DFT (PBEsol) predicts that the Se₄V₅(101) surface (I4/m) (9.2 Å film) has a surface formation energy of 1.55 J m⁻².
r2SCAN+D3(BJ) gives a neutral vacancy on the Se sublattice (V_{Se}) (site 2 of 6) in Hf₄PtSe₆Te₄ (P3m1) (45-atom cell, from the pure elements) a ΔE_f of 4.07 eV.
r2SCAN meta-GGA predicts that the GaNb₄Sb₂(101) surface (I4/mcm) (6.7 Å film) has an electron work function of 4.08 eV.
PET-MAD-S 1.6 (machine-learned potential) gives the Al₃Rh(0001) surface (P6₃/mmc) (7.7 Å film) a surface formation energy of 1.62 J m⁻².
r2SCAN meta-GGA gives a (110) film of Sc3Ru2Co (about 9 Å thick ({110} on the underlying cubic axes), with Mg for the outermost Co) an electron work function of 4.09 eV.
HSE12 gives AlInP₂ (Pm) a theoretical width of the largest electronic gap close to E_F of 2.474 eV and a theoretical gap between the highest occupied and lowest unoccupied levels of 2.474 eV. In experiments on In0.5Al0.5P (zincblende random alloy, F-43m), the smallest direct gap is 2.6 eV (film, low-temperature optical absorption).
HSE06 hybrid DFT gives the AlCo₃Ga₂(110) surface (P4/mmm) (6.0 Å film) a density of states within about 0.2 eV of the Fermi energy of 0.367 states/eV per atom.
SevenNet-l3i5 (machine-learned potential) gives a neutral vacancy on the Sb sublattice (V_{Sb}) (site 2 of 2) in MnPd₁₂Sb₃ (P4/mmm) (32-atom cell, from the pure elements) a ΔE_f of 2.37 eV.
DFT-LDA gives a neutral Al-on-Ni antisite (site 1 of 2) in Ni2AgCuAl6 (P3m1) (40-atom cell, from the pure elements) (remark: doubtful: it includes the strain energy of another functional's geometry) a ΔE_f of 2.50 eV.
r2SCAN+rVV10 gives the GeY(001) surface (I4₁/amd) (10.6 Å film) (remark: doubtful: it includes the strain energy of another functional's geometry) a surface formation energy of 1.13 J m⁻².
HSE06 hybrid DFT predicts that a (10-10) film of AlInPt₄Y₂ (about 8 Å thick, with Co for the outermost Pt) has a density of states within about 0.2 eV of the Fermi energy of 0.433 states/eV per atom, a spin polarization around the Fermi energy of -2.68 % and a maximum site-projected spin moment of 1.923 μ_B.
DFT (PBEsol) predicts that the Ca₃La₄(101) surface (I4/mmm) (7.4 Å film) has an electron work function of 2.90 eV.
HSEsol predicts that CoNi₄Pd (P3m1) has a theoretical energy gap of 0.00 eV.
r2SCAN+D3(BJ) predicts that a neutral vacancy on the I sublattice (V_{I}) (site 3 of 3) in BrI₃Mg₂ (Pm) (24-atom cell) has a total spin moment m_s of the cell of 1 μ_B and a maximum site-projected spin moment of 0.090 μ_B.
DFT (PBEsol) gives Mg on the Li site (Mg_{Li}) in Cu₂LiP₂Tb (C2/m) (1 in 4) an a-axis length of 6.825 Å, a b-axis length of 3.941 Å, a cell length c of 6.633 Å, a mean dopant-site bond length (CN = 12) of 2.699 Å and a ΔV_atom/V_atom of 2.960 %.
TM predicts that a (001) film of Ag₂Co₂Cu (about 11 Å thick (on the ordered crystal's own axes), with In for the outermost Ag) has a theoretical energy gap of 0.00 eV.
HSE06 hybrid DFT predicts that Sn on the B site (Sn_{B}) in chalcopyrite BCuS₂ (1 in 8) (remark: doubtful: it includes the strain energy of another functional's geometry) has an energy of substitution of 2.63 eV.
DFT (PBEsol) predicts that Ti on the Zr site (Ti_{Zr}) (8-fold site) in Pb₃Zr₅ (P6₃/mcm) (1 in 20) has an energy of substitution of 0.24 eV.
r2SCAN meta-GGA gives the Ba₄Ca₂Sr₃(100) surface (C2/m) (9.0 Å film) a surface formation energy of 0.42 J m⁻².
DFT-LDA gives Pb on the Sb site (Pb_{Sb}) in NiSbTi (F4̄3m) (1 in 8) a density of states within about 0.4 eV of the Fermi energy of 1.272 states/eV per atom.
DFT (PBEsol) predicts that As₄Ba₃Ir₃NiRu₂Sb₂ (P1) has a ΔH_f of -0.58 eV atom⁻¹.
MS0 predicts that a neutral vacancy on the Pb sublattice (V_{Pb}) (site 2 of 2) in I₅InPb₂ (Fmmm) (32-atom cell, from the pure elements) (remark: doubtful: it includes the strain energy of another functional's geometry) has a ΔE_f of 2.44 eV.
r2SCAN meta-GGA gives Sn substituting for As in B2PAs (I-42d) (1 in 10) an a-axis length of 4.685 Å, a cell length c of 9.329 Å, a mean dopant-site bond length (CN = 4) of 2.214 Å and a ΔV_atom/V_atom of 1.355 %.
PET-OMat-S (machine-learned potential) predicts that Ag8Sn (I4/mmm) (remark: without LO-TO splitting) has a highest optical phonon frequency at Γ of 134 cm^-1.